DFT results

Q: What does PET-OMAD-S (machine-learned potential) give for CdZnSe2 (space group Cm) (remark: without LO-TO splitting)?
A: The highest-frequency Γ mode without LO–TO splitting is 214 cm^-1.

Q: What does r²SCAN give for Li2CdSiSe4 (space group I-4) (uniaxial [100] strain of -2.4%, laterally clamped) (remark: without LO-TO splitting)?
A: The highest-frequency Γ mode without LO–TO splitting is 417 cm^-1.

Task: estimate the HSE06+D3 result for InS (space group R-3m) (sheared by +3% between the [11-20] and [0001] axes) (remark: without LO-TO splitting).
Answer: highest-frequency Γ mode without LO–TO splitting 299 cm^-1
Experiment gives unstrained InS (Pnnm) a highest zone-centre phonon of 317.6 cm⁻¹ (single crystal, 300 K, Raman scattering).

Task: estimate the SevenNet-l3i5 (machine-learned potential) result for In2Al2GaSb4As (space group Imm2) (remark: without LO-TO splitting).
Answer: highest-frequency Γ mode without LO–TO splitting 282 cm^-1